Simulation summary

Q: What does MACE-MPA-0 (machine-learned potential) give for monoclinic ScGa₂BN₄ [Pm, #6]?
A: The V/N is 11 Å^3/atom.

Task: estimate the PET-MAD-S 1.6+D3(BJ) (machine-learned potential) result for monoclinic Ba₃Cd₂As₄ [C2/m, #12] (-1.2% uniaxial strain along [010]).
Answer: V/N 29 Å^3/atom
In the lab, unstrained Ba3Cd2As4 (C2/m) shows a volume of 29.56 Å³/atom (296 K, diffraction).

Task: estimate the GGA-PBE result for tetragonal Bi₂O₂S (bismuth oxysulfide) [I4/mmm, #139].
Answer: V/N 18 Å^3/atom

Q: What does GGA-PBE give for monoclinic Zn₆SSe₅ [Cm, #8]?
A: The V/N is 23 Å^3/atom.

Q: What does PET-OMat-S (machine-learned potential) give for cubic Ca₂ZrFeO₆ [Fm3̄m, #225]?
A: The V/N is 13 Å^3/atom.

Task: estimate the r²SCAN result for rhombohedral Sr₂CaGa₃Si₃H₃ [R3, #146].
Answer: V/N 18 Å^3/atom

Task: estimate the PET-OMAD-S (machine-learned potential) result for beta-dichromium nitride [P3̄1m, #162] (+0.75% biaxial strain in the (0001) plane).
Answer: V/N 9 Å^3/atom
In experiments on unstrained Cr2N (P-31m), the volume is 9.97 Å³/atom (diffraction).

Q: What does GGA-PBEsol give for monoclinic Fe₅CoNi₂B₈ [Pm, #6] (-1% uniaxial strain along [100])?
A: The V/N is 8 Å^3/atom.

Q: What does SCAN give for rock salt strontium oxide [Fm3̄m, #225] (at 5 GPa)?
A: The V/N is 16 Å^3/atom.
When SrO (Fm-3m) at ambient pressure is measured, the volume is 17.18 Å³/atom (diffraction).

Task: estimate the PET-OMat-S (machine-learned potential) result for cubic YNiSb [F4̄3m, #216].
Answer: V/N 21 Å^3/atom
Measurements on YNiSb (F-43m) find a volume of 20.96 Å³/atom (diffraction).

Task: estimate the SevenNet-0 (machine-learned potential) result for Li2CuAs [Fm-3m].
Answer: V/N 14 Å^3/atom

Task: estimate the r²SCAN result for Ti2Mo2CN [I-4m2].
Answer: V/N 13 Å^3/atom

Task: estimate the PET-OMAD-S (machine-learned potential) result for rhombohedral PtCoTe₂ [R3̄m, #166].
Answer: V/N 22 Å^3/atom

Q: What does r²SCAN give for AuCu3Sn4 [C2/m] (-0.8% biaxial strain in the (001) plane)?
A: The V/N is 20 Å^3/atom.

Q: What does r²SCAN give for monoclinic MgZn₃SSe₃ [Pm, #6] (-1% biaxial strain in the (001) plane)?
A: The V/N is 23 Å^3/atom.

Q: What does GGA-PBEsol give for orthorhombic Pb₂ZrSnO₆ [Pmm2, #25]?
A: The V/N is 14 Å^3/atom.